Simulation summary

crystal  symmetry  system  method  remark  result  measured
Nb2Mo2CN3  I4/mmm  pressurized to 10 GPa  revTPSS  -  density of states within about 0.2 eV of the Fermi level 0.554 states/eV per atom  -
Sn3GeO8  P2  +2% uniaxial strain along [010]  MACE-MPA-0 (machine-learned potential)  -  energy relative to the unstrained cell 2.771 meV/atom; uniaxial stress, positive in tension 3.823 GPa  -
Al2GaSb3  Imm2  -  GW (G₀W₀@PBE)  -  calculated smallest direct gap 1.652 eV  -
Co2Au2In3Al3  Pm  -2.4% biaxial strain in the (001) plane  MACE-MPA-0 (machine-learned potential)  -  volume 17.5 Å³/atom  -
Al2ScLaO6  P-3m1  -  MACE-MPA-0+D3(BJ) (machine-learned potential)  -  lowest optical phonon at the zone centre (negative if imaginary) 107.2 cm⁻¹  -
ordered CrHf0.5Zr0.5N2  Cmmm  (001) in-plane biaxial strain of -3%  GGA-PBE  -  lattice constant a 6.080 Å; lattice constant b 8.513 Å; lattice constant c 3.186 Å; density 8.655 g/cm³; mean distance to the nearest neighbour 2.125 Å; shortest distance from Zr to its first shell of neighbours 2.141 Å  -
NaCl-type silver iodide  -  -  MS2  without LO-TO splitting  highest zone-center phonon frequency 64 cm-1  AgI (P63mc): highest zone-centre phonon = 112 cm⁻¹ (nanostructure, Raman scattering)
NbHfS4  -  sheet, ε_biax = +1% in plane  GGA-PBE  -  work function 5.41 eV  -
Pb3Si5  Amm2  with the lattice vectors of Sn3Si5  GGA-PBEsol  -  density of states within about 0.2 eV of the Fermi level 0.170 states/eV per atom  -
MoTiS2Se2  P3m1  -  optB88-vdW  doubtful: it includes the strain energy of another functional's geometry  formation energy -0.97 eV/atom  -
rubidium trisulfide (Rb2S3)  Cmc21  (100) in-plane biaxial strain of -1%  GLLB-SC  doubtful  hole mass (harmonic mean over directions) 4.563 m_e  -
NbTa2TiC4  Cmmm  (001) in-plane biaxial strain of -1.6%  r²SCAN  -  density of states within about 0.2 eV of the Fermi level 0.306 states/eV per atom  -
boron arsenide (BAs)  P-6m2  -  LDA  -  volume 17.6 Å³/atom  BAs (F-43m): volume = 13.63 Å³/atom (diffraction)
Pd3YN2I2  Cc  (001) in-plane biaxial strain of -4.5%  GGA-PBE  -  density of states within about 0.4 eV of the Fermi level 0.442 states/eV per atom; energy relative to the unstrained cell 19.00 meV/atom; mean in-plane stress, positive in tension -2.987 GPa  -
tetragonal pentamolybdenum trisilicide  -  -  PET-OMat-S (machine-learned potential)  -  formation energy -0.40 eV/atom  formation enthalpy = -305.6 kJ/mol (298 K, direct synthesis calorimetry)
Ga2B2N3P  Pmm2  pressurized to 2 GPa  LDA  -  density of states within about 0.2 eV of the Fermi level 0.186 states/eV per atom  -
rock-salt AgBr  Fm-3m  started as rocksalt  r2SCAN+D3(BJ)+SOC  -  shear modulus (Hill average) 10.69 GPa; Young's modulus (Hill average) 29.90 GPa; elastic constant C11 75.04 GPa; elastic constant C12 36.16 GPa; elastic constant C44 7.00 GPa; Poisson's ratio (Hill average) 0.399  shear modulus = 9 GPa (rocksalt), Young's modulus = 25.3 GPa, C11 = 56.3 GPa (rock-salt, single crystal, 300 K), C12 = 33 GPa (rock-salt, single crystal, 300 K), C44 = 7.2 GPa (single crystal, 293 K, ultrasonic), Poisson's ratio = 0.401 (treated as isotropic solid)
cubic perovskite rubidium magnesium fluoride  Pm-3m  -  r²SCAN  -  calculated smallest direct gap 8.462 eV  -
VTiSr2O6  P4/mmm  +1.5% shear deformation between [100] and [001]  GGA-PBEsol  -  net magnetic moment 0.06 μB/atom  -
AlPtY  P-62m  -  WC  doubtful  density of states within about 0.2 eV of the Fermi level 0.725 states/eV per atom  -
gamma-lithium beryllium silicate  -  (001) in-plane biaxial strain of -1.5%  PBE0@PBE  -  calculated band gap 8.48 eV  -
AgCsO  I4/mmm  (001) in-plane biaxial strain of -2%  GGA-PBE  -  strain normal to the (001) plane 1.461 %  -
KH2PO3S  Cm  +3% biaxial strain parallel to (100), zero out-of-plane strain  GGA-PBEsol  -  mean electron effective mass 0.45 m_e  -
Ruddlesden-Popper strontium orthostannate  I4/mmm  (001) in-plane biaxial strain of +1.5%  HSE06@PBE  -  calculated band gap 3.97 eV  unstrained Sr2SnO4 (Cmce): optical gap = 4.6 eV (roughly, at an unstated temperature, by optical absorption)